Computed values

* MoRuNi (P21/m): GGA-PBEsol average volume per atom 13.0 Å^3/atom
* SnGaNiSiO₆ (R3, No. 146): r²SCAN average DOS within approximately ±0.4 eV of the Fermi level 0.222 states/eV per atom, spin polarisation in the vicinity of the Fermi level -20.36 %, highest spin moment of any atom 1.642 μ_B
* epsilon-iron monosilicide, tungsten substitutional on iron (WFe), 1 in every 16 substituted: SCAN+rVV10 (remark: doubtful: it includes the strain energy of another functional's geometry) substitution energy 2.13 eV
* MoSSe (Pnnm, No. 58): LC-ωPBE calculated largest energy gap near the Fermi level 4.866 eV, calculated energy of the lowest unoccupied state relative to the highest occupied state 4.866 eV [observed: MoSSe (P3m1): optical gap 1.68 eV (film, 1 layer, photoluminescence)]
* SnZrTe₄, two-dimensional structure: r²SCAN work function φ 5.50 eV
* Ti₆ZrSb₆ (P6/mmm, No. 191), (10-11) facet, 4.3 Å thick film: r²SCAN calculated electronic band gap 0.00 eV
* Nb₅HfB₄ (P4/m, No. 83): r²SCAN formation enthalpy -0.66 eV per atom
* Mg4Rh2Ag3 (P-3m1), (10-10) surface, 7.7 Å film: LDA average DOS within approximately ±0.2 eV of the Fermi level 0.434 states/eV per atom
* Al₈In (I4/mmm, No. 139): TASK calculated electronic band gap 0.00 eV
* chalcopyrite MgSiP2 (I-42d), Rh substituting for Si, 1 in 10: GAM total magnetic moment per cell 0.998 μ_B, highest spin moment of any atom 0.345 μ_B
* Al₂Ni₂Y (I4/mmm, No. 139), (100) facet, 6.0 Å thick film: HSE (remark: doubtful) average DOS within approximately ±0.2 eV of the Fermi level 0.566 states/eV per atom
* B-vanadia (C2/c, No. 15), rhenium substitutional on vanadium (Re_V), 1 in every 8 substituted: HSE (remark: doubtful: the cell isn't fully relaxed) calculated largest energy gap near the Fermi level 2.012 eV, calculated energy of the lowest unoccupied state relative to the highest occupied state 2.012 eV, total magnetic moment per cell 2 μ_B, highest spin moment of any atom 0.756 μ_B [observed: undoped V2O5 (orthorhombic layered (Pmmn)): optical gap 2.3 eV (single crystal, 300 K, transmission EELS)]
* ZnRh₅Mo₄ (P4/mmm, No. 123): HSEsol average DOS within approximately ±0.2 eV of the Fermi level 0.419 states/eV per atom
* MoTi₂Ge₆ (C222, No. 21), hafnium substitutional on titanium (HfTi), 1 in every 8 substituted: r²SCAN lattice parameter a 4.907 Å, unit cell dimension b 8.526 Å, unit-cell parameter c 6.726 Å, mean distance between the dopant and its 10 nearest neighbours 2.806 Å, relative change in volume per atom 1.016 %
* Li₂PtF₆ (lithium hexafluoroplatinate(IV)) (P4₂/mnm, No. 136): GGA-PBEsol average volume per atom 11.0 Å^3/atom [observed: volume 10.93 Å³/atom (150 K, diffraction)]
* Bi₂La₃S (P-3m1, No. 164): r²SCAN lattice parameter a 4.534 Å, unit-cell parameter c 11.07 Å, density 7.301 g/cm³, nearest-neighbor distance averaged over all atoms 3.170 Å, minimum interatomic distance 3.064 Å